Experimentally, BeO (P63mc) has a band gap of 10.6 eV (wurtzite). Within DFT (PBEsol), bromellite (beryllia) is found to have a calculated energy gap of 7.5 eV.
Within DFT (r2SCAN), MnPd2Pt9 in P4/mmm is found to have a theoretical density of 18.56 g/cc, an average nearest-neighbour interatomic distance of 2.760 Å, a lattice parameter a of 3.917 Å, a cell parameter along the c axis of 11.80 Å and an avg. NN distance at the Pd site (12 neighbors) of 2.783 Å.
Within hybrid DFT (HSE06), TiHf2VO8 in No. 21 (on the lattice of TiHf2NbO8) is found to have a largest local spin magnetic moment μ_spin of 0.901 μ_B.
Within DFT (r2SCAN), Al4NP2Sb in No. 25 (on the lattice of Ga4NP2Sb) is found to have an average nearest-neighbour interatomic distance of 2.280 Å and an average Al-site bond length (first coordination sphere) of 2.314 Å.
Within MGGAC, YCo2Ge2 in No. 139 is found to have a calculated energy gap of 0.0 eV.
RbAgRuCl6 in No. 149 was studied in PBEsol+SOC, where its total magnetic moment per atom equals 0.2 μB/atom.
Within DFT (PBEsol), ZrNi2Hg3 in P6/mmm is found to have a volume of 18 Å3/atom.
Within PET-OMat-S (machine-learned potential), NiGeO2 in No. 1 (at 4 GPa) is found to have a volume of 12 Å3/atom.